Simulation summary

| Compound | Symmetry | Case | observed | Theory | Remark | Result |
|---|---|---|---|---|---|---|
| Heusler MnCo2Ge | - | - | saturation moment per atom = 1.28 μB (L21, spontaneous magnetisation at 4.2 or 5 K) | rVV10 | - | magnetization M 1.3 μ_B/atom |
| tetragonal Al5 As3 P2 | I-4m2 | pressurized to 4 GPa | - | r2SCAN meta-GGA | - | average volume per atom 21 Å³/atom |
| trigonal Cu2 Ge1 Sb2 Sr1 | P-3m1 | -1% (0001) biaxial strain | - | HSE06 hybrid DFT | - | average volume per atom 23 Å³/atom |
| La2RhIn4Ge2 | I4/mmm | - | - | MACE-MPA-0 (machine-learned potential) | - | average volume per atom 25 Å³/atom |
| Sb2CrO2S3 | I4/mmm | spins alternating (001) planes | - | DFT (PBEsol) | - | N(E) within ~0.4 eV of EF 0.474 states/eV per atom; maximum local spin moment 2.640 μ_B; energy referenced to the state obtained from a ferromagnetic (FM) initial guess -3.75 meV per Cr atom |
| thortveitite-type zinc pyrovanadate | - | -3% (001) biaxial strain | unstrained Zn2V2O7 (C2/m): volume = 12.71 Å³/atom (diffraction) | PET-OMat-S (machine-learned potential) | - | average volume per atom 13 Å³/atom |
| cubic Ba2 Rh1 Se6 Zn1 | Fm-3m | - | - | BLYP | - | DOS spin polarization near EF -16.84 %; maximum local spin moment 0.487 μ_B |
| Pb4S2SeTe | R3m | - | - | r2SCAN meta-GGA | - | lattice parameter a 4.359 angstrom; unit-cell edge length c 42.66 angstrom; theoretical density 7.804 g/cm³; mean NN distance 3.053 angstrom |
| TiPt2S3Se3 | P3m1 | - | - | HSE06+D3(BJ) | doubtful | calculated band gap Eg 0.4 eV |
| tetragonal Co1 Fe2 Ni3 Re4 | P4mm | - | - | MACE-MPA-0 (machine-learned potential) | - | average volume per atom 13 Å³/atom |
| cubic Cl6 Ga1 W1 | F-43m | - | - | DFT (PBEsol) | - | average volume per atom 27 Å³/atom |
| monoclinic C1 Cs1 N5 O2 | Cc | - | - | SevenNet-0 (machine-learned potential) | - | modulus of rigidity (Hill average) 3.76 GPa; Hill-averaged Young's modulus 10.16 GPa; Voigt-Reuss-Hill Poisson ratio ν_VRH 0.352; longitudinal wave velocity of the polycrystalline aggregate 2.620 km/s; speed of sound (shear waves, polycrystal) 1.252 km/s; elastic Debye temperature θD 157.1 K |